Pt2ScSi2 in #12 by HSE06 → mean atomic volume 16.4 Å3/atom
3R-tungsten diselenide by optB88-vdW → mean atomic volume 21.3 Å3/atom; vs expt.: WSe2 (P63/mmc): volume 20.26 Å³/atom (diffraction)
AlGa2As3 in #119, under an applied pressure of 1 GPa by r²SCAN → mean atomic volume 22.5 Å3/atom
TlKO2 in #166 by PBEsol+D4 → mean atomic volume 15.3 Å3/atom